Compound	Space group	observed	Functional	Result
tetragonal CoSe	P4/nmm	-	DFT-r2SCAN	maximum local moment m_max 1.66 Bohr magnetons; volume magnetization μ0M 0.00 T; magnitude of the spin polarisation P at the Fermi energy 0.0 %; energy gain of the FM state over the most stable alternative spin configuration -73 meV per magnetic atom
orthorhombic TlOCl	Pmmn	-	rev-vdW-DF2	volumetric mass density 6.57 g/cm³; decomposition energy (negative if stable) 9 meV atom⁻¹
monoclinic La(SeO4)Br	Pc	-	DFT-HSE06	computed direct band gap 4.15 eV
tetragonal La2Pt2Cd	P4/mbm	-	DFT-r2SCAN	volumetric mass density 10.49 g/cm³; decomposition energy (negative if stable) 1 meV atom⁻¹; atomisation energy per atom 5.14 eV/atom; N(EF) 0.67 per eV per atom
tetragonal LaOsSi3	I4mm	-	DFT-r2SCAN	average volume per atom 18.4 Å³ per atom
tetragonal PbWO4	I41/amd	PbWO4 (scheelite, I41/a): density = 8.3 g/cm³ (single crystal)	r2SCAN+rVV10	volumetric mass density 7.38 g/cm³; decomposition energy (negative if stable) 73 meV atom⁻¹; atomisation energy per atom 5.85 eV/atom
tetragonal Ti2PtH2	I4/mmm	-	rev-vdW-DF2	average volume per atom 10.3 Å³ per atom
cubic GdPd7Si	F-43m	-	DFT-PBE	net magnetic moment μ 0.79 μ_B/atom
BeC2O	P-6m2	-	DFT-PBE	net magnetic moment μ 0.00 μ_B/atom
orthorhombic CsSiF5	Imm2	-	DFT-HSE06	computed direct band gap 8.50 eV; volumetric mass density 2.35 g/cm³
LiAg2SI	Fmm2	-	r2SCAN+rVV10	volumetric mass density 5.58 g/cm³; decomposition energy (negative if stable) 52 meV atom⁻¹; atomisation energy per atom 3.06 eV/atom
monoclinic Rb2CrF4	P21/c	-	r2SCAN+U+rVV10	volumetric mass density 3.89 g/cm³; decomposition energy (negative if stable) 90 meV atom⁻¹
hexagonal BaHgSi	P63/mmc	-	r2SCAN+rVV10	net magnetic moment μ 0.00 μ_B/atom
hP12-WB2	-	volume = 8.91 Å³/atom (diffraction)	DFT-PBE	average volume per atom 9.2 Å³ per atom
hexagonal TiTaVB6	P-6m2	-	DFT-r2SCAN	average volume per atom 8.5 Å³ per atom
monoclinic Cs3Sb7	P21/m	-	DFT-r2SCAN	heat of formation -0.39 eV/atom
tetragonal BaFe2CdAs2	P4mm	-	the learned potential PET-OMATPES, at its own relaxed structure and not DFT's	volume V after geometry optimisation with a machine-learned force field 22.41 Å³ per atom; formation energy ΔEf with structures relaxed and evaluated by a machine-learned interatomic potential -0.422 eV/atom; energy relative to competing phases from a machine-learning potential at its own optimized geometries 175 meV atom⁻¹
tetragonal HgAl2Te4	I-42m	-	HSEsol	average volume per atom 31.2 Å³ per atom
monoclinic Pd2PtS6	P21/c	-	DFT-HSE06	computed band gap 1.40 eV
orthorhombic CaNiBi	Pnma	-	DFT-r2SCAN	heat of formation -0.50 eV/atom
rhombohedral Sr4Pt3Ge5	R3	-	DFT-r2SCAN	heat of formation -0.85 eV/atom
cubic TlF3	Fd-3m	-	DFT-HSE06	computed direct band gap 3.50 eV
tetragonal CaRh2Si2	I4/mmm	-	the RPA on formation and cohesion (on PBEsol's orbitals)	energy of formation from the elements within the RPA -0.92 eV/atom; RPA cohesive energy 5.13 eV/atom
orthorhombic SrNi2B2	Cmcm	-	DFT-r2SCAN	net magnetic moment μ 0.00 μ_B/atom